Calculated properties

Crystal & Symmetry & Case & measured & Functional & Remark & Result \\
\hline
CsNC & Amm2 & (010) surface, 8.6 Å film & - & r2SCAN meta-GGA & - & ionization energy 5.96 eV \\
monoclinic Zr4CN3 (010) & C2/m & 6.5 Å film & - & r2SCAN meta-GGA & - & computed electronic band gap 0.00 eV \\
trigonal Zn3SiSe & P3m1 & - & - & rev-vdW-DF2 & - & mean atomic volume 19.8 Å³/atom \\
orthorhombic CoFe & Cmmm & - & CoFe (Pm-3m): volume 11.66 Å³/atom (diffraction) & DFT (PBEsol) & - & mean atomic volume 10.9 Å³/atom \\
orthorhombic IrRh (110) & Pmmm & 4.4 Å film & - & PET-OMAD-S (machine-learned potential) & - & surface energy γ 2.33 J m⁻² \\
rhombohedral TiZrNTe2 & R3m & isolated sheet, 1 layer & - & DFT-LDA & doubtful & E_vac − EF 4.62 eV \\
rock-salt cerium monosulfide (110) & - & 22.1 Å film & - & r2SCAN meta-GGA & - & surface energy γ 1.33 J m⁻² \\
hexagonal Pt2Si3 (0001) & P6_3/mmc & 6.0 Å film & - & DFT (PBEsol) & doubtful & density of states N(E) averaged over approximately EF ± 0.2 eV 0.318 states/eV per atom \\
chalcopyrite silver thiogallate (110) & - & 8.2 Å film & - & DFT (PBE) & - & conduction band minimum below the vacuum level 4.30 eV \\
rhombohedral scandium aluminate & R3c & - & ScAlO3 (Pnma): volume 9.30 Å³/atom (293 K, diffraction) & DFT (PBEsol) & - & mean atomic volume 9.8 Å³/atom \\
WC-type niobium nitride (11-20) & - & 8.9 Å film & - & RPBE & doubtful: it includes the strain energy of another functional's geometry & surface energy γ 2.63 J m⁻² \\
tetragonal vanadyl molybdate & P4/n & isolated sheet, 1 layer & bulk VMoO5 (P4/n): optical gap 0.9 eV (direct allowed extrapolation, lower of two edges, photoacoustic spectroscopy) & r2SCAN+D3(BJ) & - & computed electronic band gap 0.78 eV \\
trigonal CdBrI & P3m1 & isolated sheet, 4 layers & - & HSE06@PBE & - & computed electronic band gap 2.48 eV \\
SnPtS2Se2 & P3m1 & Bi substituting for Pt (site 2 of 2), 16.7% Bi & - & DFT-LDA & doubtful & total spin moment per cell 0.034 μ_B; largest on-site spin moment 0.005 μ_B \\
rhombohedral MgSnBi2 & R3m & substitutional Ga impurity at the Sn site (Ga_Sn), 1 in 7 & - & BLYP & doubtful & density of states N(E) averaged over approximately EF ± 0.4 eV 0.350 states/eV per atom \\
orthorhombic TaW6 (010) & Fmmm & 11.2 Å film & - & DFT (PBEsol) & - & density of states N(E) averaged over approximately EF ± 0.2 eV 0.670 states/eV per atom \\
stishovite (SiO2) & P42/mnm & (100) surface, 6.3 Å film & SiO2 (amorphous): mean surface energy 0.27 J/m² (surface enthalpy) & DFT (PBEsol) & - & surface energy γ 1.31 J m⁻² \\
hexagonal GdZnSi (11-20) & P-6m2 & 8.2 Å film & - & DFT (PBEsol) & - & net spin moment 2.44 μ_B/atom \\
GaAl4As3Sb2 & Cm & Be substituting for Al (site 4 of 4), 1 in 12 & - & DFT (PBE) & - & cell parameter a 7.171 Å; b-axis length 4.142 Å; unit cell dimension c 17.35 Å; doped-site bond distance d_avg, averaged over the 4 nearest neighbours 2.396 Å; change in average atomic volume -2.126 % \\
NbWSe4 & P-6m2 & neutral W vacancy, 24-atom cell, from the pure elements & - & MACE-MPA-0 (machine-learned potential) & doubtful: it includes the strain energy of another functional's geometry & defect formation enthalpy ΔHf 2.88 eV \\
rhombohedral Mg4AlSb & R-3m & neutral Sb vacancy (V_Sb), 24-atom cell & - & PBE+D3 & doubtful & density of states N(E) averaged over approximately EF ± 0.4 eV 0.321 states/eV per atom \\
Ti2PtNiGe2 & R3m & - & - & MACE-MPA-0 (machine-learned potential) & without LO-TO splitting & highest Γ-point phonon frequency 252 cm⁻¹ \\
tetragonal Ga2AlSb3 (100) & I-4m2 & 4.4 Å film & - & DFT (PBE) & - & surface energy γ 0.39 J m⁻² \\
Na2CdPb & F-43m & (110) surface, 5.3 Å film & - & DFT (PBEsol) & doubtful: it includes the strain energy of another functional's geometry & surface energy γ 0.32 J m⁻² \\
triclinic Li6Sb2Se5S & P1 & - & - & DFT (PBEsol) & - & effective mass of electrons 0.57 mₑ \\
ScBC & P63/mmc & (11-20) surface, 8.7 Å film & - & r2SCAN meta-GGA & - & average nearest-neighbor distance ⟨dNN⟩ 1.906 Å; film thickness t from the outermost nuclear positions 7.850 Å; minimum atomic pair distance r_min 1.583 Å \\
monoclinic TiVS4 & P2/m & isolated sheet, 1 layer & - & PBE+D3(BJ) & doubtful & spin polarisation of the electronic states near the Fermi level 29.16 %; largest on-site spin moment 0.476 μ_B \\
hexagonal MoVTe4 & P-6m2 & substitutional Sb impurity at the Te site (Sb_Te) (next to 3 Mo), 25% Sb & - & rev-vdW-DF2 & - & density of states N(E) averaged over approximately EF ± 0.4 eV 0.736 states/eV per atom; spin polarisation of the electronic states near the Fermi level -8.47 %; total spin moment per cell 0.638 μ_B; largest on-site spin moment 0.741 μ_B \\
HfZr7C6N2 & C2/m & - & - & DFT (PBE) & - & heat of formation -1.27 eV/atom \\
trigonal GaAl2N3 (11-20) & P3m1 & 6.2 Å film & - & PBE+D3 & doubtful: it includes the strain energy of another functional's geometry & surface energy γ 2.38 J m⁻² \\
monoclinic Li3AlGa2S3Se3 (010) & Cm & 5.5 Å film & - & DFT (PBEsol) & - & surface energy γ 0.51 J m⁻² \\
orthorhombic ordered Sn0.5Si0.5O2 & Cmmm & - & - & PBE0@PBE & - & computed minimum direct band gap 4.759 eV \\